1. V2TaN3 (space group P-6m2, #187): GGA-PBEsol density of states within about 0.4 eV of the Fermi level 0.169 states/eV per atom
2. AlNiMnSi (space group F-43m, #216), (110) slab, 4.0 Å film: LDA (remark: doubtful: it includes the strain energy of another functional's geometry) surface energy 1.8 J/m²
3. orthorhombic GeS (space group Pnma): HSE06@PBE theoretical band gap 1.7 eV; vs experiment: band gap 1.77 eV (B16)
4. TiCu (space group P-6m2), (11-20) surface, 5.3 Å film: LDA (remark: doubtful: it includes the strain energy of another functional's geometry) surface energy 2.2 J/m²
5. GaBaLi3Te4 (space group P-43m, #215), neutral point defect v_Te, 36-atom cell: GGA-PBEsol mean outward shift of the defect site's first shell of neighbours 0.249 Å, largest shift of a host atom 1.338 Å
6. InScYN3 (space group Imm2, #44), (010) slab, 7.0 Å film: r2SCAN+rVV10 theoretical smallest direct gap 1.802 eV
7. löllingite-type RuAs2, neutral point defect As_Ru, 24-atom cell, Ru-rich: GGA-PBE (remark: doubtful: it includes the strain energy of another functional's geometry) formation energy 4.5 eV
8. Fe2PtPd (space group Pmmm): GGA-PBEsol bulk modulus 213 GPa
9. Pt8In2As (space group P4/mmm): r²SCAN lattice constant a 4.011 Å, lattice constant c 11.20 Å; vs experiment: a = 3.987, c = 11.113 Å (powder diffraction)
10. PdSn3Cd4Li8 (space group Pm-3m, #221): LDA (remark: doubtful: it includes the strain energy of another functional's geometry) formation energy -0.4 eV per atom
11. Al2InAs3 (space group P3m1, #156), (11-20) slab, 8.3 Å film: optB86b-vdW ionization energy 5.4 eV
12. Hf2N2S (space group P6_3/mmc, #194), (11-20) slab, 3.6 Å film: GGA-PBEsol surface energy 1.6 J/m²
13. NbTa5CN2 (space group P1, #1): GGA-PBEsol (remark: doubtful: it includes the strain energy of another functional's geometry) formation energy -0.9 eV per atom
14. YSc2InN4 (space group I4/mmm), neutral N vacancy (next to 1 In, 4 Sc and 1 Y), 32-atom cell: WC (remark: doubtful) net spin moment of the cell 0.395 μB, largest spin moment on one atom 0.075 μB
15. Sn2Zr3Ca3C2 (space group P-4m2, #115), neutral point defect Sn_Zr (site 2 of 2), 30-atom cell: GGA-PBEsol density of states within about 0.4 eV of the Fermi level 0.439 states/eV per atom
16. HfZrO4 (space group P-4m2), neutral Hf vacancy, 24-atom cell, from the pure elements: GGA-PBE formation energy 16.2 eV
17. wolframite-type ScTaO4 (space group P2/c), (001) surface, 10.3 Å film: RPBE electron affinity 3.1 eV
18. Zr2HfN3 (space group C2/m, #12), (010) slab, 14.4 Å film: r²SCAN (remark: doubtful: it includes the strain energy of another functional's geometry) surface energy 2.9 J/m²
19. willemite-II Si3N4, point defect Ge_Si, 1 in 12: PBE0@PBE theoretical widest gap near the Fermi level 5.988 eV, theoretical gap between filled and empty levels 5.988 eV; vs experiment: undoped Si3N4 (amorphous): band gap 5.0 eV (298 K)
20. Nb3S4 (space group P6_3/m, #176), (0001) slab, 5.0 Å film: r²SCAN work function 4.3 eV
21. Ti2Nb2MnFe7 (space group P3m1): LDA formation energy -0.4 eV per atom
22. zinc-blende AlP (space group F-43m): PET-MAD-S 1.6 (machine-learned potential) volume 21 Å³ per atom
23. rock salt AgCl (space group Fm-3m, #225), (001) slab, 16.3 Å film: PBE0@PBE theoretical smallest direct gap 4.628 eV; vs experiment: bulk AgCl (Fm-3m): smallest direct gap 5.1 eV (roughly, at an unstated temperature, from the absorption edge)
24. Sn2Zn2Ni3 (space group C2/m, #12), (001) slab, 9.4 Å film: GGA-PBEsol density of states within about 0.2 eV of the Fermi level 0.548 states/eV per atom
25. TiZrMoHfO8 (space group P2, #3): LDA (remark: doubtful: it includes the strain energy of another functional's geometry) formation energy -3.3 eV per atom
26. SnSrS3 (space group Pnma, #62), (010) slab, 7.7 Å film: GGA-PBEsol surface energy 0.6 J/m²
27. MoSeTe (space group P6_3mc, #186): GGA-PBE hole mass (harmonic mean over directions) 1.087 m_e
28. SnNiCuAg, (110)-oriented slab, about 9 Å thick, with In for the outermost Sn: GGA-PBE mean distance to the nearest neighbour 2.647 Å, height between the outermost atoms 7.555 Å, distance from a replaced site to the nearest atom of the rest of the film 2.681 Å
29. RhLaGe3 (space group I4mm, #107), (100) slab, 8.8 Å film: r²SCAN density of states within about 0.2 eV of the Fermi level 0.452 states/eV per atom
30. L12-ordered Au3Cu, (111) slab, 9.2 Å film: MACE-MPA-0 (machine-learned potential) surface energy 0.7 J/m²
31. CsCl-type RhFe, (110) slab, 4.2 Å film: GGA-PBEsol density of states within about 0.2 eV of the Fermi level 0.851 states/eV per atom, spin polarisation near the Fermi level -40.62 %, largest spin moment on one atom 3.163 μB
32. HgMg2SeTe2 (space group I-4m2, #119), point defect Au_Hg, 1 in 5: PET-OMAD-S (machine-learned potential) substitution energy 0.7 eV